NpAs (Fm-3m), (100) surface
functional: BEEF-vdW, on RPBE's structures
ΔE_CO* (BEEF-vdW): -0.58 eV

KAgThCl6 (potassium silver thorium chloride) (P-6)
functional: r2SCAN+rVV10
net magnetic moment μ: 0.00 μB per atom

Cs2SiTeSe2 (C2/m)
functional: r2SCAN
computed band gap: 1.78 eV

Li2BaSiSe4 (I-42m)
functional: the study of doping limits (r2SCAN, against HSE06's band edges)
p-type pinning level E_pin − E_VBM: -0.21 eV
n-type pinning energy below the CBM: 0.77 eV
larger of the n-type and p-type doping limits: 0.77 eV

TiP4 (titanium phosphide) (C2/c)
functional: r2SCAN
mean atomic volume: 17.3 Å³/atom

WSeBr (F-43m)
functional: r2SCAN+rVV10
formation energy per atom: -0.52 eV/atom

GaP, doped with 10^18.35 cm⁻³ Be, grown at 850 °C with anion share 0.5 and 10^−3.5 bar of hydrogen, annealed at 350 °C
functional: VASP (PBEsol with hybrid band edges)
log10 of the hole concentration in cm⁻³: 18.25
acceptor ionization energy: 0.0392 eV
log10 of the compensating charge concentration in cm⁻³: 15.78
dopant supersaturation: -0.380 eV

Si: silicon with 3 N added and 1 Si removed, in charge state +1, structure 7645f5
functional: our DFT code (PBEsol)
relative energy (starting structure = 0): -0.46 eV

Nb-Rh compound NbRh (Pmma)
functional: r2SCAN+rVV10
net magnetic moment μ: 0.00 μB per atom

HfO2: polar orthorhombic HfO2 with 2 La and 2 H added, and 2 Hf and 1 O removed, in charge state −2, structure 879dc6
functional: our DFT code (PBEsol)
relative energy (starting structure = 0): -4.14 eV

orthorhombic MnFeP (Pnma)
functional: r2SCAN
largest site-resolved magnetic moment: 3.33 Bohr magnetons
magnetization: 1.34 T
spin polarization ratio at the Fermi energy (absolute value): 15 %
magnetic energy difference ΔE = E_other − E_FM (lowest-energy other order): 15 meV per magnetic atom
expt.: ordered moment 2.6 μB (for Mn)

Ba2AuO2I (I4/mmm)
functional: r2SCAN+rVV10
net magnetic moment μ: 0.00 μB per atom